| Formula | Space group | Case | Functional | Remark | Result | experiment |
|---|---|---|---|---|---|---|
| Cr2MnSe6Si | R3, #146 | (0001) biaxial strain, ε = -1% | HSE06 hybrid DFT | - | largest spin moment on one atom 4.520 μB; energy relative to the unstrained cell 1.951 meV/atom; mean in-plane stress, positive in tension -1.518 GPa | - |
| Bi2S3 | Pccn, #56 | (001) biaxial strain, ε = +2.4% | revTPSS | doubtful | hole mass (harmonic mean over directions) 1.093 m_e | - |
| IPSrZr | R3m, #160 | - | DFT (PBEsol) | - | formation energy -1.15 eV/atom | - |
| Fe13Ga3 | Amm2, #38 | pressurized to 5 GPa | TASK | - | density of states within about 0.4 eV of the Fermi level 0.468 states/eV per atom; spin polarisation near the Fermi level -43.35 %; largest spin moment on one atom 2.795 μB | - |
| Br6CaTi | R-3, #148 | - | LC-ωPBE | - | theoretical smallest direct gap 7.344 eV; median energy of the optical transitions 12.61 eV | - |
| NiSbSn | R-3m, #166 | (0001) biaxial strain, ε = -1.5% | rSCAN | - | density of states within about 0.2 eV of the Fermi level 0.505 states/eV per atom | - |
| Fe4ReV5 | P4/mmm, #123 | - | DFT (PBEsol) | - | density of states within about 0.2 eV of the Fermi level 1.159 states/eV per atom; spin polarisation near the Fermi level 54.17 %; largest spin moment on one atom 0.949 μB | - |
| HfS2 | P42/nmc, #137 | - | r²SCAN+rVV10 | - | hole mass (harmonic mean over directions) 0.422 m_e | - |
| CsNa2Au3Sb2 | R-3m | - | DFT (PBEsol) | - | elastic constant C44 23.16 GPa; Poisson's ratio (Hill average) 0.274; longitudinal speed of sound in a polycrystal 2.429 km/s; transverse speed of sound in a polycrystal 1.355 km/s; elastic Debye temperature 149.0 K; median energy of the optical transitions 1.950 eV | - |
| D022 Pd3Ta | I4/mmm, #139 | +1.6% strain applied along the [100] axis | r2SCAN meta-GGA | - | lattice constant c 7.985 Å; density 13.57 g/cm³; mean distance to the nearest neighbour 2.769 Å; shortest distance from Ta to its first shell of neighbours 2.769 Å; longest distance from Ta to its first shell of neighbours 2.819 Å; mean transverse strain -0.604 % | unstrained Pd3Ta (D022, I4/mmm): a = 3.88, c = 7.978 Å |
| C4CsCu2K | P4/mmm, #123 | +1.5% (001) biaxial strain, out-of-plane dimension fixed | r2SCAN meta-GGA | - | theoretical band gap 1.95 eV | - |
| NiY2Zn3 | Pmm2, #25 | - | r²SCAN-L | - | density of states within about 0.2 eV of the Fermi level 0.788 states/eV per atom | - |
| Ba2Bi2Sn | Cmc21, #36 | - | HSE06 hybrid DFT | - | theoretical band gap 0.28 eV | - |
| Br2OS | P21/c, #14 | pressurized to 1 GPa | rev-vdW-DF2 | - | volume 24.2 Å³/atom | - |
| Cu6S4Se3TeV2 | Cm, #8 | +1% (001) biaxial strain, out-of-plane dimension fixed | SevenNet-0+D3(BJ) (machine-learned potential) | - | energy relative to the unstrained cell 1.239 meV/atom; mean in-plane stress, positive in tension 0.959 GPa | - |
| BaIn2Ir | Cmcm, #63 | - | r2SCAN meta-GGA | - | volume 26.3 Å³/atom | volume = 25.71 Å³/atom (diffraction) |